DFT results

DFT-r2SCAN run on Si3Ge2Sn (I-4m2) finished: cell parameter a = 4.017 angstrom, unit-cell parameter c = 17.16 angstrom, ρ_calc = 4.175 g cm⁻³, average nearest-neighbor distance = 2.437 angstrom, shortest Ge–X distance (X in the first shell) = 2.419 angstrom, distance from germanium to the furthest atom in its first coordination sphere = 2.589 angstrom
OFR2 run on orthorhombic AlGaB₂N₄ (Amm2, #38), +1.6% equibiaxial strain in (001) finished: V/N = 8 A^3/atom
LAK run on MgBe2Zn2S5 (R3m) finished: theoretical smallest direct gap = 3.932 eV
B1WC run on orthorhombic PbO (Imm2, #44), -0.8% equibiaxial strain in (001) finished: theoretical smallest direct gap = 2.485 eV; vs lab value: unstrained PbO (P4/nmm): smallest direct gap = 2.84 eV (300 K, optical absorption)
MACE-MPA-0 (machine-learned potential) run on tetragonal GaAcBaO₄ (I4mm, #107) finished: c44 = 56.90 GPa, Hill-averaged Poisson ratio = 0.296, longitudinal wave speed cL in a polycrystal = 4.966 km s⁻¹, transverse sound velocity vt of the polycrystalline aggregate = 2.673 km s⁻¹, Debye temperature ΘD from the average sound velocity = 359.6 K
DFT-PBEsol run on tetragonal Zn₂Mg₂Sr (I4/mmm, #139) finished: theoretical band-gap energy = 0.0 eV
SCAN run on tetragonal AlCd₂Ca₃ (P4/mmm, #123), using the Ca₃Mg₂Al cell parameters finished: theoretical band-gap energy = 0.0 eV
DFT-PBEsol run on rhombohedral SnAg₅ (R32, #155) finished: c33 = 169.8 GPa, c44 = 29.34 GPa, ħω_p (directional average) = 6.260 eV, in-plane Drude plasma frequency = 6.250 eV, Drude ħω_p (c-axis component) = 6.280 eV, orientationally averaged ρλ figure of merit = 12.81 10⁻¹⁶ Ω m²
DFT-r2SCAN run on γ-Si3N4 (Fd-3m), +3.6% shear strain between [001] and [110] finished: ε(0) = 12; vs lab value: unstrained Si3N4 (amorphous): static permittivity = 7.4 (293 K)
TPSS run on In3GaSb4 (P-43m) finished: theoretical band-gap energy = 0.0 eV
DFT-HSE06 run on tetragonal Al₂ZnZr (P4/mmm, #123) (remark: doubtful) finished: mean Fermi speed = 9.795 10⁵ m/s
DFT-PBEsol run on tetragonal HgAu₂SiTe₄ (I4̄2m, #121) finished: ΔEf = 0.0 eV atom⁻¹
CAM-B3LYP run on GePb2Te3 (P-3m1), at 4 GPa finished: theoretical band-gap energy = 3.1 eV
DFT-HSE06 run on orthorhombic AlV₂ (Fmmm, #69) finished: near-Fermi-level density of states (DOS, window half-width ≈ 0.2 eV) = 0.496 states/eV per atom, mean Fermi speed = 4.691 10⁵ m/s
DFT-PBEsol run on tetragonal Ag₂Pb₂SeTeF₂ (P4mm, #99) finished: ΔEf = -1.0 eV atom⁻¹
DFT-PBEsol run on Ge3Si2C (P3m1), -1% biaxial strain in the (10-10) plane finished: lowest optical phonon frequency at Γ (imaginary shown as negative) = 65.79 cm-1